First-principles data

Mn4Pd3Ni (space group I4/mmm) | MACE-MPA-0 (machine-learned potential) (remark: doubtful: it relaxed to a cell whose proportions differ from the given one's by over 8%) | bulk modulus: 154 GPa
orthorhombic FeB (iron monoboride) (space group #63), uniaxial strain ε = +1.5% along [010] | CHGNet 0.3.0 (machine-learned potential) | energy relative to the unstrained cell: 0.706 meV/atom | uniaxial stress, positive in tension: 1.852 GPa
monoclinic AuAgMo₁₆ (space group #12) | HSE (remark: doubtful: it includes the strain energy of another functional's geometry) | formation energy: 0.2 eV/atom
Mg2C3 (space group Pnnm), at 6 GPa | HSE06+BSE | binding energy of the lowest direct exciton: 0.674 eV | onset of strong absorption (10 per μm): 2.951 eV | reflectance at 589 nm: 19.39 % | refractive index at 589 nm: 2.574
FeB-type TiSi (space group Pnma), +2.4% shear strain between [001] and [100] | r²SCAN | mean distance to the nearest neighbour: 2.474 Å | shortest distance from Ti to its first shell of neighbours: 2.550 Å | longest distance from Ti to its first shell of neighbours: 2.783 Å
trigonal Cu₂YbLiP₂ (space group #164) | r²SCAN+rVV10 | theoretical band gap: 0.0 eV
cubic Pt₇W (space group #225) | GGA-PBEsol | density of states within about 0.2 eV of the Fermi level: 1.274 states/eV per atom | shear modulus (Hill average): 87.97 GPa | Young's modulus (Hill average): 240.3 GPa | elastic constant C11: 386.5 GPa | elastic constant C12: 255.5 GPa | elastic constant C44: 107.2 GPa
monoclinic PtNiMg₄S₈ (space group #12), uniaxial strain ε = +1.6% along [100] | GGA-PBEsol | volume: 19 Å³/atom
cubic InTe (indium monotelluride) (space group #225) | r²SCAN | density of states within about 0.2 eV of the Fermi level: 0.480 states/eV per atom | mean Fermi velocity: 9.473 10⁵ m/s
tetragonal AlAgGeS₄ (space group #82), uniaxial strain ε = -2% along [001] | r²SCAN (remark: doubtful) | mean electron effective mass: 1.69 m_e
Hf4IrNi3 (space group R-3m), on the lattice of Ti4IrNi3 | GGA-PBEsol | density of states within about 0.2 eV of the Fermi level: 0.842 states/eV per atom
hexagonal Ag₃C (space group #182), using the Pd₃C cell parameters | GGA-PBEsol | density of states within about 0.2 eV of the Fermi level: 0.618 states/eV per atom
CS2 (space group P42/mnm) | rVV10 (remark: without LO-TO splitting) | highest zone-center phonon frequency: 1478 cm-1; vs lab value: CS2 (Cmce): highest zone-centre phonon = 1530 cm⁻¹ (ATR infrared)
tetragonal VTaCu₆Te₈ (space group #115) | GGA-PBEsol | volume: 25 Å³/atom
tetragonal MnScGe (space group #129) | r²SCAN (remark: doubtful) | formation energy: -0.7 eV/atom
monoclinic CuCaO₂ (space group #11) | r²SCAN | lattice constant a: 3.499 Å | lattice constant b: 4.407 Å | lattice constant c: 6.687 Å | density: 4.524 g/cm³ | mean distance to the nearest neighbour: 1.952 Å | β of the conventional cell: 105.1 °